crystal  space group  system  method  volume [Å³ per atom]  observed
MoSi2-type Ti2Pd  I4/mmm  -0.75% biaxial strain in the (110) plane  HSE06 hybrid DFT  15.7  unstrained Ti2Pd (I4/mmm): volume = 16.00 Å³/atom (diffraction)
monoclinic SnZn2Te2Se2  No. 3  pressure: 6 GPa  PET-OMat-S (machine-learned potential)  25.9  -